BEEF-vdW predicts that AgSc2In (P4/mmm) has a lowest optical phonon at the zone centre (negative if imaginary) of 35.22 cm⁻¹.
rMS-RPBEl predicts that MnS2 (manganese disulfide) (R-3m) has a net moment of 1.00 μB/atom.
Measurements on AgGaO2 (R-3m) at ambient pressure find an optical gap of 2.4 eV (powder, optical onset). HSE06 gives alpha-silver gallium oxide (under 5 GPa pressure) a calculated band gap of 2.14 eV.
r²SCAN predicts that SrCaSb4 (P-1) (+1% biaxial strain in the (001) plane) has a strain normal to the (001) plane of -0.881 %.
GGA-PBEsol predicts that ZrMoN (P4/nmm) has an elastic constant C33 of 490.7 GPa, an elastic constant C44 of 114.4 GPa, a Drude plasma energy (mean over directions) of 5.167 eV, a Drude plasma energy (in the basal plane) of 5.171 eV, a Drude plasma energy (along c) of 5.160 eV and a resistivity times mean free path, ρλ (mean over directions) of 11.55 10⁻¹⁶ Ω m².
PET-OMat-S (machine-learned potential) gives W4CuAl5 (P4/mmm) a volume of 15.3 Å³/atom.
r²SCAN gives MgP2 (Pna2_1) a mean electron mass of 0.50 m_e.
AM05 predicts that Rb2CdF2Cl2 (I4/mmm) has an elastic constant C13 of 9.73 GPa, an elastic constant C33 of 35.79 GPa, an elastic constant C44 of 5.05 GPa, a Poisson's ratio (Hill average) of 0.301, a longitudinal speed of sound in a polycrystal of 3.290 km/s and a transverse speed of sound in a polycrystal of 1.754 km/s.
r²SCAN predicts that Sc2SeI4 (I4/mmm) (same cell size and shape as Tl2SeI4) has a mean distance to the nearest neighbour of 3.231 Å and a mean distance from the Sc site to its 8 nearest neighbours of 3.654 Å.
Experimentally, SrCu2Ga (R-3m) has a volume of 20.96 Å³/atom (diffraction). r²SCAN predicts that SrCu2Ga (R-3m) has a volume of 20.7 Å³/atom.
HSE12s+SOC predicts that Hf2SiO (P6_3/mmc) has a density of states within about 0.2 eV of the Fermi level of 0.255 states/eV per atom.
As measured, MnNi3 (Pm-3m) has a volume of 11.60 Å³/atom (diffraction). optB88-vdW gives L12 MnNi3 (Pm-3m) a volume of 11.2 Å³/atom.
r²SCAN predicts that TaNi4Al5 (P4/mmm) has a lattice constant a of 2.853 Å, a lattice constant c of 15.57 Å, a density of 7.218 g/cm³ and a mean distance to the nearest neighbour of 2.511 Å.
GGA-PBEsol predicts that MgPtRhIn (F-43m) has a density of states within about 0.2 eV of the Fermi level of 0.537 states/eV per atom, a mean Fermi velocity of 4.706 10⁵ m/s, a Drude plasma energy (mean over directions) of 5.348 eV and a resistivity times mean free path, ρλ (mean over directions) of 10.89 10⁻¹⁶ Ω m².
In experiments on unstrained InN (wurtzite, P63mc), the band gap is 0.7 eV (298 K, approximate). PBE0 gives InN (indium nitride) (-2.4% strain along the [11-20] axis, no transverse cell relaxation) a calculated band gap of 1.39 eV.
LDA gives CsMgN3O6 (R3) a calculated band gap of 2.66 eV.
r²SCAN predicts that Ti2HfMoC4 (P2/m) has a mean distance from the Hf site to its 6 nearest neighbours of 2.245 Å.
PET-MAD-S 1.6+D3(BJ) (machine-learned potential) predicts that SrMgS2O8 (R-3) has an elastic constant C44 of 48.08 GPa, a Poisson's ratio (Hill average) of 0.240, a longitudinal speed of sound in a polycrystal of 5.901 km/s, a transverse speed of sound in a polycrystal of 3.451 km/s and an elastic Debye temperature of 504.8 K.
HSE06 predicts that Na2LiRhCl6 (R3) (-0.8% uniaxial strain parallel to [0001]) has a calculated band gap of 3.72 eV.
r²SCAN gives RaSnF6 (R-3) (under 3 GPa pressure) a static permittivity of 7.3.
GGA-PBEsol gives ordered Sr0.75Ca0.25Sb2 (Cm) a shear modulus (Hill average) of 20.49 GPa, a Young's modulus (Hill average) of 51.79 GPa, a highest zone-centre vibration of the computed cell of 172.9 cm⁻¹, an energy of mixing from SrSb2 and CaSb2 in the P21/m structure of 5.387 meV/atom, a Poisson's ratio (Hill average) of 0.264 and a longitudinal speed of sound in a polycrystal of 3.273 km/s.
r2SCAN+rVV10 gives HfTiOS (R3m) a volume of 13.2 Å³/atom.
PET-OMat-S (machine-learned potential) predicts that MoW2N6 (C222) (under 0.5 GPa pressure) has a volume of 21.0 Å³/atom.
GGA-PBEsol predicts that Cu4InAu3Sn4 (I-42m) has a bulk modulus of 95 GPa.
r²SCAN predicts that Rb2HgF6 (Fm-3m) has a lowest optical phonon at the zone centre (negative if imaginary) of 69.43 cm⁻¹.
r2SCAN+rVV10 predicts that VTe2 (vanadium ditelluride) (P-6m2) (same cell size and shape as MoTe2) has a largest spin moment on one atom of 1.220 μB.
r2SCAN+D3(BJ)-ATM predicts that Sr3CaS2O2 (Cmmm) has a mean electronic relative permittivity of 4.116 and a long-wavelength refractive index (mean over directions) of 2.029.
GGA-PBEsol predicts that TiSi3C4 (Pmm2) has a transverse speed of sound in a polycrystal of 5.570 km/s and an elastic Debye temperature of 831.6 K.
GGA-PBEsol gives SrLaAg2P2 (P-3m1) a volume of 22.1 Å³/atom.
r²SCAN gives Zr2WSi6 (C222) (same cell size and shape as Ta2WSi6) a calculated band gap of 0.00 eV.
TASK predicts that KLi2As (R-3m) (same cell size and shape as KLi2P) has a calculated smallest direct gap of 2.177 eV.
r²SCAN predicts that CdScAlSe3Te (P1) has an energy of formation of -1.07 eV/atom.